First-principles data

crystal  space group  system  theory  result  measured
Cu4TiSe4  I-42m  -  r²SCAN+rVV10  cell volume per atom 19 Å³ per atom  -
RuVF8  P-1  -  r²SCAN+U  formation enthalpy -2.5 eV atom⁻¹  -
Tl3SbS3  R3m  -  HSEsol  cell volume per atom 27 Å³ per atom  -
LiEu2SbO6  R3  U: 5, valence: 3  r²SCAN+U, with Eu³⁺ and U = 5 eV  position of the highest occupied 4f level (r2SCAN+U) -3.7 eV; energy position of the first unoccupied 4f state from r²SCAN+U 2.0 eV  -
Ba5Co5O14  C2  -  r²SCAN+U  cell volume per atom 14 Å³ per atom  -
pyrite-type manganese diselenide  -  -  r²SCAN  formation enthalpy -0.6 eV atom⁻¹  formation enthalpy = -180.5 kJ/mol (298 K)
ZrMoP  P-62m  -  GGA-PBE  volumetric mass density 7.53 g/cm³; signed distance to the hull of all other phases (positive above) -60 meV atom⁻¹; cohesive energy per atom 6.34 eV atom⁻¹; density of states at the Fermi level 0.43 per eV per atom  -
HfZrIr2Sn2  P-6  -  r²SCAN  volumetric mass density 12.95 g/cm³; cohesive energy per atom 6.28 eV atom⁻¹; density of states at the Fermi level 0.33 per eV per atom  -
PtGeI6  R3  -  rev-vdW-DF2  cell volume per atom 35 Å³ per atom  -
LiScSiO4  Pmn2_1  -  r²SCAN  cell volume per atom 11 Å³ per atom  LiScSiO4 (Pnma): volume = 10.70 Å³/atom (diffraction)
HfNi3H4  Pmc2_1  -  r²SCAN  formation enthalpy -0.3 eV atom⁻¹  -
VRe3  Pm-3n  -  r²SCAN  theoretical band-gap energy 0.0 eV  VRe3 (phase not stated): band gap = 0 eV (a metal, no gap)
NH4P  P2_1/c  -  r²SCAN+D4  cell volume per atom 10 Å³ per atom  -
Ti7O12  P-6  -  GGA-PBE  volumetric mass density 5.27 g/cm³; signed distance to the hull of all other phases (positive above) 163 meV atom⁻¹; cohesive energy per atom 6.72 eV atom⁻¹; density of states at the Fermi level 0.24 per eV per atom  -
Mo3O8Cl2  P1  -  r²SCAN+rVV10  formation enthalpy -1.9 eV atom⁻¹  -
LiHfIrPb  F-43m  -  r²SCAN  magnetic moment 0.0 Bohr magnetons per atom  -